When Hg2Zn6SeSTe6 (Cm, No. 8) is calculated with Stillinger-Weber (force field), the volume per atom is 27.9 Å^3/atom.
We ran rSCAN on InScB2N4 (I-42m, No. 121) (same cell size and shape as InGaB2N4) and found that its calculated band gap is 2.36 eV.
We ran PET-OMat-S (machine-learned potential) on MgSnPAs (I212121, No. 24) and found that its lowest optical phonon frequency at Γ (imaginary shown as negative) is 74.65 1/cm.
When unstrained SnS (orthorhombic layered, Pnma) is measured, the smallest direct gap is 1.33 eV (single crystal, 300 K, spectroscopic ellipsometry). We ran HSE on beta-SnS (Cmcm) (+3% biaxial strain in the (001) plane) and found that its calculated lowest direct band-gap energy E_dir is 1.254 eV, its E(ε) − E(0) is 6.769 meV atom⁻¹ and its half-trace of the in-plane stress tensor (compression negative) is 1.366 GPa.
When WAlO4 (C2/m, No. 12) (+2.4% (001) biaxial strain, out-of-plane dimension fixed) is calculated with r²SCAN, the E(ε) − E(0) is 20.45 meV atom⁻¹ and the half-trace of the in-plane stress tensor (compression negative) is 13.53 GPa.
We ran RPA@r2SCAN on WSi (P213) and found that its E_form is -0.14 eV/atom.
When Mg2GaN (R-3m, No. 166) is calculated with DFT-LDA, the C13 is 22.07 GPa, the C33 is 113.5 GPa, the C44 is 16.68 GPa, the Poisson's ratio (Voigt–Reuss–Hill average) is 0.275, the speed of sound (longitudinal, polycrystalline) is 5.762 km s⁻¹ and the polycrystalline transverse sound velocity is 3.211 km s⁻¹.
When VFe2Ni5 (I4/mmm) is calculated with PBEsol+DMFT, the maximum long-time d-shell magnetic moment in the paramagnetic phase is 1.813 μ_B and the largest instantaneous d-shell moment m_inst is 2.330 μ_B.
When Al4CO4 (Cmc21) is measured, the volume is 12.46 Å³/atom (diffraction). When aluminum tetraoxycarbide (Al4CO4) (Cmc21, No. 36) is calculated with SCAN, the volume per atom is 12.3 Å^3/atom.
When Ba2YAgO4 (P4/mmm) (at 20 GPa) is calculated with HSEsol, the calculated lowest direct band-gap energy E_dir is 2.479 eV.
When Mg2AsP7 (P1, No. 1) is calculated with HSE, the calculated lowest direct band-gap energy E_dir is 1.253 eV.
We ran PET-MAD-S 1.6+D3(BJ) (machine-learned potential) on Ag2BiSbS2Cl4 (Amm2, No. 38) and found that its lowest optical phonon frequency at Γ (imaginary shown as negative) is -33.75 1/cm.
We ran GGA-PBEsol on TiMnFePt (Pmmm, No. 47) (+2.4% uniaxial deformation along [001], cell otherwise fixed) and found that its near-Fermi-level density of states (DOS, window half-width ≈ 0.2 eV) is 0.726 states/eV per atom, its average v_F is 2.674 10⁵ m/s, its spin polarisation near the Fermi level is -27.30 %, its maximum atom-resolved spin moment is 3.088 μ_B, its E(ε) − E(0) is 5.543 meV atom⁻¹ and its tension-positive uniaxial stress is 5.587 GPa.
When RbKNaP (P63mc) is calculated with vdW-DF2 (remark: doubtful: the gap is so narrow that the bands may be inverted), the directionally averaged hole effective mass (harmonic mean) is 1.005 m_0.
When C12H12F12 (P-1, No. 2) is calculated with r2SCAN+rVV10 (remark: doubtful), the directionally averaged hole effective mass (harmonic mean) is 5.548 m_0.
We ran HSE06+D3 on In6TeSe2S3 (P3m1, No. 156) (under uniaxial strain of -3% in the [11-20] direction) and found that its calculated lowest direct band-gap energy E_dir is 0.522 eV, its E(ε) − E(0) is 5.535 meV atom⁻¹ and its tension-positive uniaxial stress is -2.067 GPa.
We ran LDA (VWN) on LuCoGa5 (P4/mmm, No. 123) and found that its near-Fermi-level density of states (DOS, window half-width ≈ 0.2 eV) is 0.278 states/eV per atom.
We ran AK13 on ScAl3N4 (R3m, No. 160) ((11-20)-plane biaxial strain: -0.75%) and found that its effective mass of electrons is 1.83 m_0.
When Cu2HgZrS2Te2 (C2, No. 5) is calculated with r²SCAN, the average of the 4 shortest interatomic distances from the Zr site is 2.608 Å.
Experiment gives unstrained AuSn (NiAs type, P63/mmc) a = 4.322, c = 5.523 Å (298 K). Experiment gives unstrained AuSn (δ, P63/mmc) a density of 11700 kg/m³. We ran r²SCAN on δ-AuSn (P63/mmc, No. 194) ((0001)-plane biaxial strain: -1%) and found that its lattice parameter a is 4.317 Å, its cell parameter along the c axis is 5.627 Å, its crystallographic density D_x is 11.54 g/cm^3, its average nearest-neighbor distance ⟨d_NN⟩ is 2.838 Å, its shortest Au–X distance (X in the first shell) is 2.813 Å and its maximum distance from Au to its first-shell neighbors is 2.862 Å.
When SnCd2HgS4 (I-42m, No. 121) is calculated with r2SCAN+D3(BJ), the energy at which optical absorption first reaches 10 per micrometre is 1.701 eV, the reflectance R at λ = 589 nm is 17.72 %, the refractive index n (λ = 589 nm) is 1.961, the absorption index k at 589 nm is 0.875, the refractive index n (λ = 193 nm) is 1.928 and the absorption index k at 193 nm is 1.721.
We ran GGA-PBEsol on W2PdPtNi2 (P4mm, No. 99) and found that its C33 is 347.1 GPa, its C44 is 137.8 GPa, its Poisson's ratio (Voigt–Reuss–Hill average) is 0.335, its speed of sound (longitudinal, polycrystalline) is 5.025 km s⁻¹, its polycrystalline transverse sound velocity is 2.506 km s⁻¹ and its Debye temperature from elastic constants is 351.3 K.
We ran GGA-PBEsol on ScY2AlGaN5 (Cm, No. 8) and found that its E_form is -1.28 eV/atom.
We ran HSE on MoCr4Al (F-43m) (+1.5% uniaxial strain along [110]) and found that its calculated band gap is 0.00 eV.
When Mn4Pt2Pd2CoNi3 (I4mm, No. 107) (same cell size and shape as Mn4Fe2Pd2CoNi3) is calculated with r²SCAN, the near-Fermi-level density of states (DOS, window half-width ≈ 0.4 eV) is 0.639 states/eV per atom, the spin polarisation near the Fermi level is -18.99 % and the maximum atom-resolved spin moment is 3.836 μ_B.
When Sc2TaCo2 (Cmmm, No. 65) is calculated with MACE-MPA-0 (machine-learned potential), the E_form is -0.16 eV/atom.
When TaW6Nb (P4/mmm, No. 123) is calculated with PET-OMat-S (machine-learned potential), the E_form is -0.07 eV/atom.
We ran r²SCAN on Y4Co2Sn5 (C2/m, No. 12) ((010)-plane biaxial strain: -1%) and found that its calculated band gap is 0.00 eV.
When WNb2S6 (P-6m2) is calculated with HSE06+D3(BJ), the calculated band gap is 0.00 eV.
We ran TASK on Sc2ZrPd (P4/mmm, No. 123) ((001)-plane biaxial strain: -0.5%) (remark: doubtful: the average over energy may be far from the value at the Fermi level itself, and can even change the other way) and found that its near-Fermi-level density of states (DOS, window half-width ≈ 0.2 eV) is 0.996 states/eV per atom.
When SnNb2O6 (C2/c) is measured, the band gap is 2.4 eV. When tin niobate (SnNb2O6) (C2/c, No. 15) is calculated with HSE12, the calculated band gap is 2.76 eV.
When AlTeF (P-1, No. 2) is calculated with r2SCAN+D3(BJ), the volume per atom is 22.7 Å^3/atom.